MACE-MPA-0 (machine-learned potential) run on PdNi₃Si₈ (P4/mmm) (remark: without LO-TO splitting) finished: maximum zone-center phonon frequency (no LO-TO splitting) = 321 cm-1
PBEsol run on kesterite Cu2ZnSnSe4 (I-4), -2% uniaxial strain along [110] finished: volume per atom = 22.5 Å^3/atom [measured: unstrained Cu2ZnSnSe4 (I-42m): volume 22.93 Å³/atom (diffraction)]
PBE+U run on YFe₄Co₃O₁₂ (Im3̄) finished: largest local magnetic moment (spin contribution) = 4.290 Bohr magnetons
PBE run on In₂Ga₂PAs₃ (R3m) finished: E_f = -0.27 eV per atom